DFT results

Task: estimate the GGA-PBE result for wurtzite aluminum antimonide (fixed GaSb cell) (remark: doubtful).
Answer: bulk modulus K 51 GPa
Experimentally, unstrained AlSb (F-43m) has a bulk modulus of 58.17 GPa.

Q: What does GGA-PBE give for RuNiAl2 in P4/mmm?
A: The bulk modulus K is 177 GPa.

Q: What does MACE-MPA-0 (machine-learned potential) give for cubic La2FeAlO6 in Fm-3m?
A: The bulk modulus K is 163 GPa.

Task: estimate the MACE-MPA-0 (machine-learned potential) result for tetragonal NbCrN2 in P4/mmm.
Answer: bulk modulus K 227 GPa

Task: estimate the MACE-MPA-0 (machine-learned potential) result for tetragonal Hf3ZrCN3 in I4mm.
Answer: bulk modulus K 287 GPa

Task: estimate the PET-OMat-S (machine-learned potential) result for orthorhombic MnPdCoPt5 in Pmm2.
Answer: bulk modulus K 176 GPa

Q: What does PET-OMat-S (machine-learned potential) give for cubic cobalt monosilicide in P2_13 (fixed RhSi cell)?
A: The bulk modulus K is 36 GPa.
Experimentally, unstrained CoSi (P213) has a bulk modulus of 207 GPa.

Q: What does GGA-PBEsol give for trigonal In3AlAs4 in P3m1?
A: The bulk modulus K is 57 GPa.

Q: What does MACE-MPA-0+D3(BJ) (machine-learned potential) give for ZnSiO3 in R3m?
A: The bulk modulus K is 76 GPa.
When ZnSiO3 (ilmenite) is measured, the bulk modulus is 216 GPa (K' assumed 4, static compression XRD).

Task: estimate the MACE-MPA-0 (machine-learned potential) result for tetragonal CuCo3 in P4/mmm.
Answer: bulk modulus K 178 GPa

Q: What does MACE-MPA-0 (machine-learned potential) give for orthorhombic BaCaZr2O6 in Pmm2?
A: The bulk modulus K is 129 GPa.

Task: estimate the SevenNet-l3i5 (machine-learned potential) result for TiInO3 in R3c.
Answer: bulk modulus K 68 GPa

Task: estimate the DFT-LDA result for fcc ruthenium.
Answer: bulk modulus K 362 GPa
When Ru (P63/mmc) is measured, the bulk modulus is 320.8 GPa (298 K, isothermal).

Q: What does GGA-PBE give for L12 PtNi3 in Pm-3m?
A: The bulk modulus K is 207 GPa.

Q: What does MACE-MPA-0+D3(BJ) (machine-learned potential) give for Mg2SnGeO6 in R3?
A: The bulk modulus K is 182 GPa.

Task: estimate the DFT-LDA result for SnGeS2 in Pmn21.
Answer: bulk modulus K 51 GPa

Q: What does GGA-PBE give for monoclinic Na4RuPtSb4 in C2/m?
A: The bulk modulus K is 30 GPa.

Task: estimate the rVV10 result for tetragonal Ti2CSe2 in I4/mmm.
Answer: bulk modulus K 52 GPa

Q: What does GGA-PBEsol give for trigonal Ti2Si3C5 in P3m1?
A: The bulk modulus K is 197 GPa.

Q: What does GFN1-xTB (tight binding) give for Ga5NP4 in R3m?
A: The bulk modulus K is 71 GPa.

Task: estimate the r2SCAN meta-GGA result for rock-salt vanadium carbide in Fm-3m.
Answer: bulk modulus K 322 GPa

Q: What does PET-OMat-S+D3(BJ) (machine-learned potential) give for α-PbO2-type SnO2 in Pbcn?
A: The bulk modulus K is 175 GPa.
In experiments on it, the bulk modulus is 199 GPa (powder, X-ray diffraction in a diamond anvil cell).

Task: estimate the PET-MAD-S 1.6+D3(BJ) (machine-learned potential) result for rhombohedral In2GaAl2P5 in R3m.
Answer: bulk modulus K 75 GPa

Task: estimate the DFT-LDA result for tetragonal Pb2SeTe in P4/mmm (under 1.5 GPa).
Answer: bulk modulus K 59 GPa